Within DFT-PBE, trigonal CuCo₂ (space group P3̄m1) (remark: doubtful: it includes the strain energy of another functional's geometry) is found to have a formation energy of 0.10 eV/atom. The (010) surface of PtNiSi2 (space group Pmc21) (11.7 Å film) was studied in DFT-r2SCAN, where its work function equals 4.71 eV. Within PBE+D4, trigonal Al₂CaSi₂ (112̄0) (space group P3̄m1) (8.3 Å film) is found to have an ionization potential of 3.89 eV. Within DFT (LDA), Ni (111) (9.9 Å film) is found to have a density of states within about 0.2 eV of the Fermi level of 1.678 states/eV per atom, a spin polarisation near the Fermi level of -80.60 % and a largest spin moment on one atom of 0.714 μB. Within DFT (LDA), a (11-20) film of GaSb (about 8 Å thick, with P for the outermost Sb) is found to have an electron affinity of 4.26 eV. Within DFT (LDA), trigonal Sn₂AuLi (space group P3̄m1) (remark: without LO-TO splitting) is found to have a highest zone-center phonon of 411 cm-1. Within DFT-PBEsol, the (11-20) surface of HfWC (space group P3m1) (6.2 Å film) is found to have a work function of 3.50 eV. monoclinic ordered ZnSi₀.₅Ge₀.₅N₂ (space group Pc) was studied in DFT-PBE, where its formation energy equals -0.58 eV/atom. Within DFT-PBEsol, rhombohedral ordered Cd₀.₂Hg₀.₈Te (112̄0) (space group R3m) (4.6 Å film) is found to have a surface energy of 0.16 J/m2. Within DFT (LDA), a sheet of Janus PtSSe (space group P3m1) (2 layers) (remark: doubtful) is found to have an electron affinity of 5.59 eV. tetragonal CdSrSbF (100) (space group P4/nmm) (4.4 Å film) was studied in DFT-PBEsol, where its surface energy equals 0.54 J/m2. Within LAK, a neutral Ti vacancy (V_Ti) (11-fold site) in hexagonal Ti₆BSi₂ (space group P6̄2m) (27-atom cell) is found to have a density of states within about 0.4 eV of the Fermi level of 0.749 states/eV per atom. Within SevenNet-0 (machine-learned potential), M'-TaYO₄ (010) (16.3 Å film) is found to have a surface energy of 0.63 J/m2. Within DFT-PBEsol, a sheet of InSbTe₃ is found to have a computed gap between filled and empty levels of 0.000 eV. Within DFT (LDA), orthorhombic Al₂Ni (001) (space group Immm) (8.0 Å film) is found to have a density of states within about 0.2 eV of the Fermi level of 0.500 states/eV per atom. Within optB88-vdW, Pd6GeSi2 (space group P-62m) (remark: doubtful: it includes the strain energy of another functional's geometry) is found to have a formation energy of -0.48 eV/atom. Within RPBE, the (100) surface of TiTaGeSi3 (space group C2) (6.4 Å film) is found to have a work function of 4.13 eV. hexagonal Rb₃As was studied in DFT-r2SCAN, where its computed band gap equals 0.17 eV. Within DFT-PBEsol, orthorhombic Ta₂O₅ (space group Pmmn) is found to have a volume of 13.8 Å³/atom. Experimentally, Ta2O5 (Pmmm) has a volume of 12.73 Å³/atom (diffraction). Within DFT-r2SCAN, H₄NBr phase IV (110) (5.6 Å film) is found to have a computed band gap of 4.47 eV. Within DFT-PBEsol, Ti substituting for Ta in TaWSi4 (space group Cmmm) (1 in 6) is found to have a lattice constant a of 4.562 Å, a lattice constant b of 7.966 Å, a lattice constant c of 4.558 Å, a mean distance from the doped site to its 10 nearest neighbours of 2.622 Å and a change in volume per atom of -0.331 %. Sn2Si4C5Ge (space group P3m1) was studied in DFT-PBEsol, where its density of states within about 0.4 eV of the Fermi level equals 0.142 states/eV per atom. Bi substituting for Hf in HfZrCN (space group P4/mmm) (1 in 8) was studied in DFT-PBE, where its lattice constant a equals 3.297 Å, its lattice constant c equals 4.659 Å, its mean distance from the doped site to its 6 nearest neighbours equals 2.449 Å and its change in volume per atom equals 2.560 %. orthorhombic InCdAg (110) (space group Fmmm) (4.7 Å film) was studied in AM05 (remark: doubtful: it includes the strain energy of another functional's geometry), where its surface energy equals 0.74 J/m2.